Calculated properties

formula  space group  case  method  remark  result  experiment
PbCsBrCl2 perovskite  #123  +2.25% uniaxial strain along [001], other dimensions held  DFT (PBEsol)  -  calculated band-gap energy 1.52 eV  unstrained PbCsBrCl2 (alloy, Pnma): band gap = 2.88 eV
wurtzite-derived zinc silicon nitride  -  -  revPBE+D3(BJ)  -  V/N 10.3 Å³/atom  -
CsPbBr2I  P4/mmm  -  PET-MAD-S 1.6 (machine-learned potential)  -  V/N 44.8 Å³/atom  -
ZnSnO3 (zinc metastannate)  #13  -3% biaxial strain in the (001) plane, other dimensions held  DFT (PBE)  -  mean nearest-neighbour distance 2.004 Å; shortest Zn nearest-neighbour distance 1.968 Å; longest Zn–neighbour distance in the first coordination sphere 2.361 Å  -
BiPb2  #191  -  RPBE+SOC  doubtful  N(E) within ~0.2 eV of E_F 0.793 states/eV per atom; average Fermi velocity 6.846 10⁵ m/s  -
Hf2ScKO6  #38  -  DFT (PBEsol)  -  calculated band-gap energy 3.41 eV  -
m-hafnia  -  -  HSE06@PBE  -  calculated band-gap energy 5.92 eV  band gap = 5.8 eV (monoclinic)
Sn5CdO6  -  two-dimensional crystal  DFT (PBEsol)  -  mean nearest-neighbour distance 2.164 Å; thickness between the outermost atoms 2.370 Å; a 4.172 Å; ⟨d⟩ from the Cd site to its 4 NNs 2.188 Å  -
wurtzite AlN  P63mc  -0.5% uniaxial strain along [1-100]  PET-OMAD-S (machine-learned potential)  -  V/N 10.4 Å³/atom  unstrained AlN (P63mc): volume = 10.43 Å³/atom (diffraction)
GeSi3C  #160  -  GFN1-xTB (tight binding)  -  lowest optical phonon frequency at Γ (imaginary shown as negative) 54.18 cm⁻¹  -
spinel V2LiO4  -  +1.5% biaxial strain in the (001) plane, other dimensions held  DFT (PBEsol)  -  net magnetization 0.40 μB/atom  -
ZrGeSi2O8  #12  +0.8% biaxial strain in the (001) plane  rigid-ion Morse (force field)  -  V/N 9.7 Å³/atom  -
rock-salt HfC  Fm-3m  -3% uniaxial strain along [001], other dimensions held  DFT (PBE)  -  lowest optical phonon frequency at Γ (imaginary shown as negative) 424.9 cm⁻¹  -
NaInO  #123  -  WC  -  V/N 16.8 Å³/atom  -
Cu5AgSn2  Pmm2  -  MACE-MPA-0 (machine-learned potential)  without LO-TO splitting  highest phonon wavenumber at q = 0 (without LO–TO splitting) 187 cm⁻¹  -
Cu2BaO2  #141  -4.5% biaxial strain in the (100) plane  DFT (r2SCAN)  doubtful  c-axis lattice parameter 9.607 Å; shortest Ba nearest-neighbour distance 2.451 Å  unstrained Cu2BaO2 (I41/amd): a = 5.722, c = 10.064 Å (diffraction)
spinel Y2CdSe4  Fd-3m  -  DFT (PBEsol)  -  ρ 5.132 g/cc; mean nearest-neighbour distance 2.699 Å; a 11.62 Å; ⟨d⟩ from the Cd site to its 4 NNs 2.645 Å  a = 11.65 Å (spinel)
TiBi2MgO6  #146  -  AM05  doubtful  m_h* (harmonic average over directions) 1.655 mₑ  -
MoSeTe  P-6m2  P-6m2 order with 7% unlike pairs  DFT-LDA  doubtful: it includes the strain energy of another functional's geometry  total energy with respect to the P-6m2 configuration with 0% unlike-atom pairs 0.384 meV atom⁻¹  -
BiSbSeTe2  -  two-dimensional crystal  DFT (PBEsol)  without LO-TO splitting  highest phonon wavenumber at q = 0 (without LO–TO splitting) 178 cm⁻¹  -
ordered PbS0.5Se0.5  #166  +1% biaxial strain in the (11-20) plane  DFT (PBE)  without LO-TO splitting  highest phonon wavenumber at q = 0 (without LO–TO splitting) 180 cm⁻¹  -
Zn2CdS3  #146  -  PBE+D3  -  calculated band-gap energy 1.54 eV  -
MnFe2CoNi8  P4mm  -  vdW-DF-cx  -  net magnetization 1.26 μB/atom  -
Ti2WTaN4  #156  +2.4% uniaxial strain along [0001]  CHGNet 0.3.0 (machine-learned potential)  -  E_strained − E_unstrained 6.260 meV atom⁻¹; applied uniaxial stress (σ > 0 for tension) 8.380 GPa  -
8H-SiC  P63mc  +1.5% uniaxial strain along [11-20]  Tersoff (force field)  -  E_strained − E_unstrained 3.231 meV atom⁻¹; applied uniaxial stress (σ > 0 for tension) 6.649 GPa  -
ordered SrHf0.5Zr0.5O3  #14  +1.6% biaxial strain in the (001) plane  DFT (r2SCAN)  -  electron band mass 0.65 mₑ  -
MgZnGe4O10  Amm2  -  rigid-ion Morse (force field)  -  bulk elastic modulus 187 GPa  -
Au3KS2  #12  +0.75% uniaxial strain along [001]  DFT (r2SCAN)  -  electron band mass 0.38 mₑ  -
SbGaSe2Te  #8  +2.4% uniaxial strain along [001]  PBE+D3(BJ)  -  a 18.56 Å; cell parameter along the b axis 3.919 Å; c-axis lattice parameter 7.081 Å; ρ 6.200 g/cc; mean nearest-neighbour distance 2.724 Å; shortest Ga nearest-neighbour distance 2.612 Å  -
Mn3WP2As2  Pm  -  DFT (PBEsol)  -  N(E) within ~0.2 eV of E_F 0.519 states/eV per atom; spin polarization around the Fermi energy -21.99 %; largest local spin magnetic moment μ_spin 1.927 μ_B  -
Janus SnSSe  -  -  PBE+D3(BJ)  -  V/N 24.0 Å³/atom  -
Li3Ni4NbO8  C2/m  spins alternating (010) planes  DFT (PBE)  -  N(E) within ~0.4 eV of E_F 0.294 states/eV per atom; largest local spin magnetic moment μ_spin 1.517 μ_B; relative energy E_rel (FM-initialized state taken as zero) 14.39 meV per Ni atom  -